{"compound": "Fe-Ni compound Fe₄Ni", "space_group": "C2/m", "system": "(100) plane strained biaxially by +3%", "method": "GGA-PBE", "lattice parameter a [angstrom]": 8.679, "b-axis lattice constant [angstrom]": 2.546, "cell parameter along the c axis [angstrom]": 6.457, "mass density [g cm⁻³]": 7.908, "mean distance to the closest neighbouring atom [angstrom]": 2.500, "minimum first-shell distance around Fe [angstrom]": 2.488}
{"compound": "W₂Mo₅N₇ (tungsten molybdenum nitride)", "space_group": "P-6m2", "system": "(0001) plane strained biaxially by -0.75%", "method": "GGA-PBE", "lattice parameter a [angstrom]": 2.853, "cell parameter along the c axis [angstrom]": 20.17, "mass density [g cm⁻³]": 11.04, "mean distance to the closest neighbouring atom [angstrom]": 2.175, "minimum first-shell distance around Mo [angstrom]": 2.177, "distance from Mo to its farthest first-shell neighbor [angstrom]": 2.235}
{"compound": "Co₂GeLaSi", "space_group": "I4mm", "system": "(110) plane strained biaxially by -1.5%", "method": "GGA-PBE", "lattice parameter a [angstrom]": 4.012, "cell parameter along the c axis [angstrom]": 10.18, "mass density [g cm⁻³]": 7.247, "mean distance to the closest neighbouring atom [angstrom]": 2.461, "minimum first-shell distance around Ge [angstrom]": 2.364, "distance from Ge to its farthest first-shell neighbor [angstrom]": 2.364}
{"compound": "Y₃ScIn₂N₆ (yttrium scandium indium nitride)", "space_group": "Pmmm", "method": "r²SCAN", "lattice parameter a [angstrom]": 3.381, "b-axis lattice constant [angstrom]": 4.758, "cell parameter along the c axis [angstrom]": 10.12, "mass density [g cm⁻³]": 6.379, "mean distance to the closest neighbouring atom [angstrom]": 2.364, "minimum first-shell distance around N [angstrom]": 2.316}
{"compound": "BaFe₂S₄ (barium iron sulfide)", "space_group": "P6₃22", "method": "GGA-PBEsol", "lattice parameter a [angstrom]": 6.011, "cell parameter along the c axis [angstrom]": 10.99, "mass density [g cm⁻³]": 3.643, "mean distance to the closest neighbouring atom [angstrom]": 2.323, "minimum first-shell distance around Ba [angstrom]": 3.313, "distance from Ba to its farthest first-shell neighbor [angstrom]": 3.471}
{"compound": "Ta₃SnS₆ (tantalum tin sulfide)", "space_group": "P6₃/mcm", "method": "GGA-PBEsol", "lattice parameter a [angstrom]": 5.729, "cell parameter along the c axis [angstrom]": 14.49, "mass density [g cm⁻³]": 6.884, "mean distance to the closest neighbouring atom [angstrom]": 2.496}
{"compound": "ordered Nb₀.₅Ta₀.₅S₂", "space_group": "R3m", "system": "at 1.5 gigapascals", "method": "PBE+D3(BJ)", "lattice parameter a [angstrom]": 3.284, "cell parameter along the c axis [angstrom]": 34.85, "mass density [g cm⁻³]": 6.152, "mean distance to the closest neighbouring atom [angstrom]": 2.459}
{"compound": "Fe-Co-Ni compound Fe₂CoNi", "space_group": "P4/mmm", "method": "GGA-PBE", "lattice parameter a [angstrom]": 2.891, "mass density [g cm⁻³]": 8.250, "mean distance to the closest neighbouring atom [angstrom]": 2.464, "minimum first-shell distance around Co [angstrom]": 2.462, "distance from Co to its farthest first-shell neighbor [angstrom]": 2.891}
{"compound": "paraelectric LiNbO3", "space_group": "R-3c", "method": "GGA-PBEsol", "lattice parameter a [angstrom]": 5.184, "cell parameter along the c axis [angstrom]": 13.64, "mass density [g cm⁻³]": 4.642, "mean distance to the closest neighbouring atom [angstrom]": 1.972, "observed": "a = 5.138, c = 13.499 Å (diffraction); LiNbO3 (R3c): density = 4.64 g/cm³ (298 K)"}
{"compound": "ordered NaMg₀.₅Cd₀.₅", "space_group": "P6₃/mmc", "system": "uniaxial strain ε = +4.5% along [1-100]", "method": "LDA", "lattice parameter a [angstrom]": 5.134, "cell parameter along the c axis [angstrom]": 9.469, "mass density [g cm⁻³]": 2.915, "mean distance to the closest neighbouring atom [angstrom]": 3.005, "minimum first-shell distance around Cd [angstrom]": 2.887, "distance from Cd to its farthest first-shell neighbor [angstrom]": 3.499}
{"compound": "TaNbW2Se8", "space_group": "Pmm2", "system": "-2.4% biaxial strain in the (010) plane", "method": "r²SCAN+D3(BJ)", "lattice parameter a [angstrom]": 3.291, "b-axis lattice constant [angstrom]": 13.06, "cell parameter along the c axis [angstrom]": 5.717, "mass density [g cm⁻³]": 8.602, "mean distance to the closest neighbouring atom [angstrom]": 2.541, "minimum first-shell distance around Ta [angstrom]": 2.544}
{"compound": "HfO₈Si₃", "space_group": "P-4m2", "system": "at 12 gigapascals", "method": "GGA-PBE", "lattice parameter a [angstrom]": 3.567, "cell parameter along the c axis [angstrom]": 9.089, "mass density [g cm⁻³]": 5.610, "mean distance to the closest neighbouring atom [angstrom]": 1.771, "mean bond length between the Hf site and its 4 nearest neighbours [angstrom]": 1.939}
{"compound": "ordered W₀.₇₅Mo₀.₂₅S₂", "space_group": "P-6m2", "system": "(0001) plane strained biaxially by -2.25%", "method": "PBE+D3(BJ)", "lattice parameter a [angstrom]": 3.082, "cell parameter along the c axis [angstrom]": 24.44, "mass density [g cm⁻³]": 7.465, "mean distance to the closest neighbouring atom [angstrom]": 2.392, "minimum first-shell distance around S [angstrom]": 2.386, "distance from S to its farthest first-shell neighbor [angstrom]": 2.394}
{"compound": "ordered Zr₀.₅Ti₀.₅O₂", "space_group": "C2/m", "method": "GGA-PBE", "lattice parameter a [angstrom]": 10.99, "b-axis lattice constant [angstrom]": 3.918, "cell parameter along the c axis [angstrom]": 7.833, "mass density [g cm⁻³]": 4.286, "mean distance to the closest neighbouring atom [angstrom]": 1.981, "lattice angle β of the conventional cell [deg]": 111.0, "observed": "Zr0.5Ti0.5O2 (orthorhombic, Pbcn): density = 5.15 g/cm³ (theoretical density from unit cell)"}
{"compound": "AlB5N6", "space_group": "P-6m2", "method": "r²SCAN+D3(BJ)", "lattice parameter a [angstrom]": 2.634, "cell parameter along the c axis [angstrom]": 20.18, "mass density [g cm⁻³]": 2.260, "mean distance to the closest neighbouring atom [angstrom]": 1.521}
{"compound": "Sn₂VO₄ (tin vanadium oxide)", "space_group": "P4₂/mbc", "method": "PBE+U", "lattice parameter a [angstrom]": 8.501, "cell parameter along the c axis [angstrom]": 6.078}
{"compound": "ordered W₀.₅Mo₀.₅S₂", "space_group": "P-6m2", "method": "rev-vdW-DF2", "lattice parameter a [angstrom]": 3.171, "cell parameter along the c axis [angstrom]": 12.39, "mass density [g cm⁻³]": 6.277, "mean distance to the closest neighbouring atom [angstrom]": 2.415}
{"compound": "ordered Hf₀.₅Zr₀.₅O₂", "space_group": "P-4m2", "system": "(001) plane strained biaxially by +3%", "method": "GGA-PBE", "lattice parameter a [angstrom]": 3.714, "cell parameter along the c axis [angstrom]": 5.201, "mass density [g cm⁻³]": 7.726, "mean distance to the closest neighbouring atom [angstrom]": 2.101, "minimum first-shell distance around Hf [angstrom]": 2.096, "distance from Hf to its farthest first-shell neighbor [angstrom]": 2.096}
{"compound": "hafnium(IV) silicate (HfSiO₄)", "space_group": "P-3m1", "method": "GGA-PBE", "lattice parameter a [angstrom]": 5.552, "cell parameter along the c axis [angstrom]": 10.19, "mass density [g cm⁻³]": 3.304, "mean distance to the closest neighbouring atom [angstrom]": 1.748, "minimum first-shell distance around Si [angstrom]": 1.626, "distance from Si to its farthest first-shell neighbor [angstrom]": 1.673, "observed": "HfSiO4 (zircon type (hafnon), I41/amd): density = 6.95 g/cm³ (synthetic)"}
{"compound": "Li2SrSnS4", "space_group": "I-42m", "system": "at 1 GPa", "method": "GGA-PBEsol", "lattice parameter a [angstrom]": 6.615, "cell parameter along the c axis [angstrom]": 7.727, "mass density [g cm⁻³]": 3.423, "mean distance to the closest neighbouring atom [angstrom]": 2.484, "minimum first-shell distance around Li [angstrom]": 2.435, "distance from Li to its farthest first-shell neighbor [angstrom]": 2.435, "observed": "Li2SrSnS4 (tetragonal, I-42m) at ambient pressure: a = 6.659, c = 7.918 Å, density = 3.296 g/cm³ (calculated from X-ray cell)"}
{"compound": "cubic germanium(II) selenide", "method": "r²SCAN", "lattice parameter a [angstrom]": 5.619, "mass density [g cm⁻³]": 5.677, "mean distance to the closest neighbouring atom [angstrom]": 2.809, "observed": "a = 5.73 Å (high-temperature cubic B1); GeSe (Pnma): density = 5.6 g/cm³"}
{"compound": "SnO", "space_group": "Pmn21", "method": "PBE+D3(BJ)", "lattice parameter a [angstrom]": 3.351, "mass density [g cm⁻³]": 6.034, "mean distance to the closest neighbouring atom [angstrom]": 2.153, "minimum first-shell distance around O [angstrom]": 2.153, "observed": "SnO (tP4, P4/nmm): density = 6.45 g/cm³"}
{"compound": "Co₂Pt₅NiSi₈ (cobalt platinum nickel silicide)", "space_group": "Cm", "method": "GGA-PBEsol", "lattice parameter a [angstrom]": 11.74, "b-axis lattice constant [angstrom]": 6.918, "cell parameter along the c axis [angstrom]": 5.352, "mass density [g cm⁻³]": 10.52, "mean distance to the closest neighbouring atom [angstrom]": 2.319, "lattice angle β of the conventional cell [deg]": 90.01}
{"compound": "HfNbSn₂S₈ (hafnium niobium tin sulfide)", "space_group": "Cm", "method": "PBE+D3(BJ)", "lattice parameter a [angstrom]": 23.60, "b-axis lattice constant [angstrom]": 3.572, "cell parameter along the c axis [angstrom]": 6.410, "mass density [g cm⁻³]": 4.878, "mean distance to the closest neighbouring atom [angstrom]": 2.510, "lattice angle β of the conventional cell [deg]": 105.4}
{"compound": "AgCoHfF7", "space_group": "Cmcm", "method": "PBE+U", "lattice parameter a [angstrom]": 6.613, "b-axis lattice constant [angstrom]": 10.47, "cell parameter along the c axis [angstrom]": 8.096}
{"compound": "KCuSeO6", "space_group": "P312", "system": "at 12 GPa", "method": "GGA-PBE", "lattice parameter a [angstrom]": 4.837, "mass density [g cm⁻³]": 4.235, "mean distance to the closest neighbouring atom [angstrom]": 1.872, "mean bond length between the Cu site and its 6 nearest neighbours [angstrom]": 1.884}
{"compound": "elemental manganese (Mn)", "space_group": "Fmmm", "system": "at 20 gigapascals", "method": "GGA-PBE", "lattice parameter a [angstrom]": 2.709, "b-axis lattice constant [angstrom]": 3.862, "cell parameter along the c axis [angstrom]": 3.933, "mass density [g cm⁻³]": 8.867, "mean distance to the closest neighbouring atom [angstrom]": 2.359, "minimum first-shell distance around Mn [angstrom]": 2.359, "observed": "Mn (bcc) at ambient pressure: density = 7.47 g/cm³"}
{"compound": "Li4Ag2V3F18", "space_group": "C2/m", "method": "PBE+U", "lattice parameter a [angstrom]": 16.68, "b-axis lattice constant [angstrom]": 9.576, "cell parameter along the c axis [angstrom]": 4.955, "lattice angle β of the conventional cell [deg]": 100.8}
{"compound": "kappa-phase FeHf₉W₄", "method": "GGA-PBE", "lattice parameter a [angstrom]": 8.691, "cell parameter along the c axis [angstrom]": 8.462}
{"compound": "In6NP3Sb2", "space_group": "P3m1", "system": "-0.8% uniaxial strain along [1-100]", "method": "r²SCAN", "lattice parameter a [angstrom]": 4.190, "cell parameter along the c axis [angstrom]": 20.99, "mass density [g cm⁻³]": 5.377, "mean distance to the closest neighbouring atom [angstrom]": 2.514, "minimum first-shell distance around P [angstrom]": 2.518, "distance from P to its farthest first-shell neighbor [angstrom]": 2.597}
{"compound": "ordered Ta₀.₇₅Nb₀.₂₅Ni₂", "space_group": "P3m1", "method": "r²SCAN", "lattice parameter a [angstrom]": 4.757, "cell parameter along the c axis [angstrom]": 7.737, "mass density [g cm⁻³]": 12.11, "mean distance to the closest neighbouring atom [angstrom]": 2.484, "minimum first-shell distance around Ni [angstrom]": 2.349, "distance from Ni to its farthest first-shell neighbor [angstrom]": 2.408}
{"compound": "W3C", "space_group": "Pnma", "method": "r²SCAN", "lattice parameter a [angstrom]": 5.552, "b-axis lattice constant [angstrom]": 7.553, "cell parameter along the c axis [angstrom]": 4.979, "mass density [g cm⁻³]": 17.93, "mean distance to the closest neighbouring atom [angstrom]": 2.176, "minimum first-shell distance around W [angstrom]": 2.164}